DFT results

HSE06 + SOC gives CB electrons in La3SbO7 (space group #63) a Seebeck coefficient at 300 K (doping 1e+18 per cm³) of -428 μV/K, a Seebeck coefficient at 300 K (doping 1e+19 per cm³) of -235 μV/K, a Seebeck coefficient at 300 K (doping 1e+20 per cm³) of -82 μV/K and a Seebeck coefficient at 300 K (doping 1e+21 per cm³) of -21 μV/K.
r2SCAN+rVV10 predicts that RbNdTe2 (space group #166) has a volume of 38.9 Å³ per atom. As measured, it has a volume of 38.70 Å³/atom (diffraction).